First-principles data

formula & space group & system & theory & remark & V/N [Å³ per atom] & experiment \\
\hline
MgAl2CSi & No. 156 & pressure: 3 GPa & r²SCAN & - & 14.6 & - \\
Sc3AlO6 & R3 & - & MACE-MPA-0 (machine-learned potential) & - & 11.1 & - \\
Al2BiPO8 & P222 & - & SevenNet-l3i5+D3(BJ) (machine-learned potential) & - & 15.1 & - \\
CaSrHf2O6 & No. 123 & - & PBE & - & 14.1 & - \\
InGaP2 & Pmn21 & -0.75% biaxial strain in the (001) plane & MACE-MPA-0 (machine-learned potential) & - & 23.6 & - \\
bcc tin & - & pressure: 0.5 GPa & LDA & - & 26.0 & Sn (I41/amd) at ambient pressure: volume 27.06 Å³/atom (298 K, diffraction) \\
Ba2PbTiO6 & Fm-3m & - & MACE-MPA-0 (machine-learned potential) & - & 14.6 & - \\
fluorite-type cobalt disilicide & No. 225 & (111) in-plane biaxial strain of -0.5% & GFN1-xTB (tight binding) & - & 13.6 & unstrained CoSi2 (Fm-3m): volume 12.87 Å³/atom (diffraction) \\
cubic rubidium selenide & - & pressure: 4 GPa & r²SCAN & - & 36.5 & Rb2Se (Fm-3m) at ambient pressure: volume 42.97 Å³/atom (diffraction) \\
monoclinic tungstic oxide & No. 14 & uniaxial strain ε = +1% along [100] & PBE & - & 14.4 & unstrained WO3 (P21/c): volume 13.24 Å³/atom (diffraction) \\
Ga5P2As2Sb & No. 8 & - & MACE-MPA-0 (machine-learned potential) & - & 23.5 & - \\
hcp Cu & P63/mmc & - & r²SCAN & - & 11.6 & Cu (Fm-3m): volume 11.81 Å³/atom (diffraction) \\
Na2Gd2Ti3O10 & I4/mmm & - & PBE+U & - & 12.4 & - \\
SrSnO3 & Cmcm & - & MACE-MPA-0 (machine-learned potential) & - & 13.8 & SrSnO3 (Pnma): volume 13.13 Å³/atom (diffraction) \\
W4S5Se3 & Pm & -1% biaxial strain in the (001) plane & PET-OMAD-S+D3(BJ) (machine-learned potential) & - & 17.1 & - \\
KTaS3 & No. 160 & pressure: 2 GPa & MACE-MPA-0 (machine-learned potential) & - & 22.7 & - \\
Ba2TiSnO6 & No. 38 & uniaxial strain ε = +1% along [001] & PBE & - & 14.1 & - \\
GeSi7 & No. 156 & - & PBEsol & - & 20.3 & - \\
magnesium arsenide (Mg3As2) & No. 224 & - & r²SCAN+D3(BJ) & - & 23.0 & volume 22.70 Å³/atom (diffraction) \\
MgZnSiGeO6 & No. 146 & (0001) in-plane biaxial strain of -1.5% & rigid-ion Morse (force field) & - & 9.3 & - \\
Sr2NbSnO6 & P4/mmm & at 12 GPa & PBEsol & - & 12.5 & - \\
alpha-cristobalite silicon dioxide & - & - & r²SCAN & doubtful & 14.4 & volume 14.36 Å³/atom (301 K, diffraction) \\
Zn4S3Se & Pm & - & PET-OMAD-S (machine-learned potential) & - & 20.0 & - \\
BiFeAl2O6 & No. 146 & - & PBEsol & not the ground state & 10.3 & - \\
CsHfF3 & No. 221 & - & PBEsol & - & 16.8 & - \\
Al6Se7 & No. 11 & - & PBE & - & 21.7 & - \\
Ta2Nb3N5 & C2/m & at 4 GPa & SevenNet-l3i5 (machine-learned potential) & - & 10.9 & - \\
GdNiBi & F-43m & - & MACE-MPA-0 (machine-learned potential) & - & 23.3 & - \\
ZrSn3Se8 & No. 164 & uniaxial strain ε = +1.5% along [1-100] & PBE+D3(BJ) & - & 25.3 & - \\
magnesium sulphide (MgS) & No. 186 & - & PET-MAD-S 1.6 (machine-learned potential) & - & 22.7 & MgS (Fm-3m): volume 17.61 Å³/atom (diffraction) \\
Cu2S & R-3m & - & PBEsol+D3(BJ) & - & 17.2 & Cu2S (P43212): volume 15.02 Å³/atom (diffraction) \\
PbCdS2 & No. 31 & - & WC & - & 23.6 & - \\